Compound; Symmetry; Case; Functional; Remark; Result; experimental value
rhombohedral PtAu4; R-3m; -; PBE; -; density of states within about 0.4 eV of the Fermi level 0.363 states/eV per atom; -
orthorhombic CuNi2Ge2; Pmma; -; SevenNet-l3i5 (machine-learned potential); -; elastic Debye temperature 328.7 K; -
tetragonal AgAu; P4/nmm; 4 + 4 superlattice; EAM (force field); -; volume 17 Å³ per atom; -
tetragonal Al2LaSbO6; P4/mmm; 1 + 1 superlattice; PBEsol+D3(BJ); -; volume 10 Å³ per atom; -
orthorhombic Sb3AlAs2P2; Pmm2; 1 + 1 superlattice; MACE-MPA-0 (machine-learned potential); -; "shear modulus (Hill average) 12.61 GPa; Young's modulus (Hill average) 34.54 GPa; highest zone-centre vibration of the computed cell 336.0 cm⁻¹; Poisson's ratio (Hill average) 0.370; longitudinal speed of sound in a polycrystal 3.462 km/s; transverse speed of sound in a polycrystal 1.573 km/s"; -
Ta2SnPbS4; P-3m1; 1 + 1 superlattice; RPBE; doubtful: it includes the strain energy of another functional's geometry; formation energy -0.7 eV per atom; -
orthorhombic W4GeSi7; Imm2; -; r²SCAN; -; density of states within about 0.4 eV of the Fermi level 0.107 states/eV per atom; -
cubic Mn6InGaC2; Fm-3m; 1 + 1 superlattice; r²SCAN; doubtful: it includes the strain energy of another functional's geometry; formation energy 0.0 eV per atom; -
WSTe; -; 2D sheet; r2SCAN+D3(BJ); doubtful; ionization energy 4.4 eV; -
PtSSe; -; 2D sheet; r²SCAN; doubtful; ionization energy 5.9 eV; -
orthorhombic CsLaHfZrO6; Amm2; 2 + 2 superlattice; HSE06@PBE; -; calculated band gap 5.1 eV; -
Heusler Co2FeSi; -; -; r²SCAN; -; magnetic moment 1.5 μB per atom; saturation moment per atom = 1.492 μB (L2_1 Heusler, 5 K, SQUID magnetometry)